Ge1 Si1 (space group P3m1), uniaxial [0001] strain of -1% | r2SCAN | average volume per atom 21 Å^3/atom
Nb1 O8 Si1 Ta2 (space group P-4m2) | PET-OMat-S (machine-learned potential) | average volume per atom 11 Å^3/atom
In (space group Pm-3m) | SCAN | average volume per atom 27 Å^3/atom; vs expt.: In (I4/mmm): volume 26.14 Å³/atom (diffraction)
O4 Ta1 Ti1 (space group P-4m2) | MACE-MPA-0 (machine-learned potential) | average volume per atom 11 Å^3/atom
Al3 As2 Ga3 Sb4 (space group Cm), (100) in-plane biaxial strain of -2.4% | PBEsol | average volume per atom 26 Å^3/atom
Pb2 S1 Se1 (space group R-3m) | PET-MAD-S 1.6 (machine-learned potential) | average volume per atom 28 Å^3/atom
Pd1 Pt1 Si1 (space group P-62m), (0001) in-plane biaxial strain of -1% | SevenNet-l3i5 (machine-learned potential) | average volume per atom 15 Å^3/atom
Al1 As1 B1 N1 (space group P-6m2) | vdW-DF-cx | average volume per atom 15 Å^3/atom
Fe1 Mn1 Ni9 Pt1 (space group P4mm) | PBE | average volume per atom 12 Å^3/atom
Hf1 Se2 Te2 Ti1 (space group P3m1), (0001) in-plane biaxial strain of -1.5% | r2SCAN+D3(BJ) | average volume per atom 26 Å^3/atom
Cd1 Te1 | SevenNet-0 (machine-learned potential) | average volume per atom 36 Å^3/atom; vs expt.: volume 34.01 Å³/atom (diffraction)
Hf1 O4 Ti1 (space group Cmmm) | PBEsol | average volume per atom 11 Å^3/atom
Co1 Ni2 Ru2 Si10 (space group R3m) | MACE-MPA-0 (machine-learned potential) | average volume per atom 14 Å^3/atom
Sr3Ir2O7 (space group Ccce), +2% uniaxial strain along [100] | r2SCAN | average volume per atom 13 Å^3/atom
Hf1 Zr1 (space group R-3m) | PET-OMat-S (machine-learned potential) | average volume per atom 23 Å^3/atom
P2 W1 (space group C2/m) | PBE | average volume per atom 15 Å^3/atom; vs expt.: volume 14.60 Å³/atom (diffraction)
anatase HfO2 | PET-OMAD-S (machine-learned potential) | average volume per atom 14 Å^3/atom; vs expt.: HfO2 (P21/c): volume 11.53 Å³/atom (diffraction)
In2GaAlO6 (space group P-6m2) | PBE | average volume per atom 12 Å^3/atom
N1 P1 Sr2 Tl2 (space group Pmmm), under 0.5 GPa | PBEsol | average volume per atom 27 Å^3/atom
K1 Li1 O6 Ta2 (space group R3) | PBE | average volume per atom 13 Å^3/atom
WMoSe2Te2 (space group P-6m2) | PBE+D3(BJ) | average volume per atom 22 Å^3/atom
Br1 Cl1 Cs2 (space group R-3m) | PBEsol+D3(BJ) | average volume per atom 41 Å^3/atom
Al1 Fe3 O6 (space group R3), uniaxial [0001] strain of +1.6% | SevenNet-l3i5 (machine-learned potential) | average volume per atom 10 Å^3/atom
C15 MgZn2 | RPBE | average volume per atom 17 Å^3/atom; vs expt.: MgZn2 (P63/mmc): volume 16.23 Å³/atom (diffraction)